Simulation summary

Formula & Space group & Case & Theory & Remark & Result & measured \\
\hline
MgVO$_3$ & No. 63 & double counting: following, kelvin: 600 & r²SCAN+DMFT at 600 K, paramagnetic & - & paramagnet's gap by DMFT 1.8 eV; paramagnet's largest lasting local moment along one axis by DMFT 1.01 μB; largest instantaneous local moment along one axis by DMFT 1.57 μB & - \\
Zr2Fe3Si & P63/mmc & - & r2SCAN & - & shear modulus 100 GPa; Young's modulus 245 GPa & - \\
Cu$_6$CrO$_8$ & No. 12 & - & r²SCAN+U & the magnetic order is undecided & net magnetic moment 0.0 μB/atom & - \\
Ca5La3S8 & R-3m & - & r2SCAN & - & density 3.77 g/cm³; energy above competing phases 55 meV/atom; cohesive energy 5.26 eV/atom; states at Fermi level 0.34 per eV per atom & - \\
NbCo$_2$B$_4$ & No. 71 & - & r2SCAN & - & formation energy -0.5 eV/atom & - \\
AgCoPO$_4$ & No. 62 & - & r²SCAN+U+rVV10 & - & bulk modulus 122 GPa & - \\
V$_3$Se$_4$ & No. 12 & - & r2SCAN & - & largest atomic moment 2.00 μB; magnetisation 0.00 T; size of the spin polarisation at Fermi level 0.00 %; lead of parallel spins over the best other order -52 meV per magnetic atom & - \\
SrYRh$_4$ & No. 216 & - & r2SCAN & - & density 8.95 g/cm³; energy above competing phases 12 meV/atom; cohesive energy 5.13 eV/atom; states at Fermi level 0.69 per eV per atom & - \\
HfMnFe$_4$(100) surface & No. 216 & - & r2SCAN & - & work function 4.2 eV & - \\
Ag$_3$PSe$_4$ & No. 31 & - & r2SCAN & - & calculated band gap 0.8 eV & - \\
NiAs-type PtSn & - & - & r2SCAN & - & density 12.84 g/cm³; energy above competing phases -84 meV/atom; cohesive energy 5.08 eV/atom; states at Fermi level 0.34 per eV per atom & density = 13.18 g/cm³ (niggliite, nickeline group) \\
Ag$_3$AuS$_2$ & No. 166 & - & HSE06 & - & calculated band gap 2.7 eV & - \\
Mn6Fe7 & R-3m & - & r2SCAN & - & bulk modulus 117 GPa & - \\
CuBSeS & No. 9 & - & HSE06 & - & calculated band gap 2.4 eV & - \\
MnFe$_4$Ge$_6$(10$\bar{1}$) surface & No. 5 & - & r2SCAN & - & work function 4.5 eV & - \\
Sr2MgTeO6 & C2/m & (001) surface & r2SCAN & - & surface energy 1.4 J/m2 & - \\
Sr$_4$V$_4$O$_{11}$(120) surface & No. 6 & - & r2SCAN & - & surface energy 1.0 J/m2 & - \\
Sr2ZnMoO6 & I4/m & - & AFQMC on cohesion (with the RPA's size correction) & - & cohesive energy by AFQMC 5.326 eV per atom; share of the cohesive energy that comes from correlation 46 % & - \\
Th$_3$OsC$_3$ & No. 123 & - & derived from the RPA on the volume (on r²SCAN's orbitals) & - & mass of Th per volume by the RPA 8.85 g/cm³ & - \\
K$_2$NaInSb$_2$ & No. 64 & - & r²SCAN+rVV10 & - & net magnetic moment 0.0 μB/atom & - \\
LiCa$_4$B$_3$N$_6$ & No. 229 & - & r2SCAN & - & net magnetic moment 0.0 μB/atom & - \\
SnI2Br2 & C2/c & (210) surface & r²SCAN+rVV10 & - & surface energy 0.1 J/m2 & - \\
SrGeTeO6 & P312 & - & r2SCAN & - & shear modulus 56 GPa; Young's modulus 144 GPa & - \\
(H$_3$O)I(01$\bar{1}$5) surface & No. 160 & - & r²SCAN+rVV10 & - & surface energy 0.2 J/m2 & - \\
BaGaSi$_5$O$_2$N$_7$ & No. 1 & - & r2SCAN & - & volume 12 Å³/atom & - \\
tetragonal sodium thiophosphate & - & - & r2SCAN & - & calculated least direct gap 2.68 eV & band gap = 4.05 eV (powder, UV-vis diffuse reflectance) \\
GaGe$_2$Sb & No. 122 & - & r²SCAN+rVV10 & - & density 5.44 g/cm³; energy above competing phases 111 meV/atom; cohesive energy 3.48 eV/atom & - \\
NbGe$_2$ (niobium digermanide) & No. 180 & (11$\bar{2}$0) face & r2SCAN & - & surface energy 1.6 J/m2 & - \\
Nd$_3$Cu$_3$Bi$_4$(310) surface & No. 220 & - & r2SCAN & may be polar & surface energy 1.0 J/m2 & - \\
Fe$_3$NiP$_2$ & No. 189 & - & r2SCAN & - & formation energy -0.4 eV/atom & - \\
MgZr$_3$Fe$_8$ & No. 160 & - & r2SCAN & - & net magnetic moment 1.2 μB/atom & - \\
Sc2ZnN & Cmcm & - & r2SCAN & - & net magnetic moment 0.0 μB/atom & - \\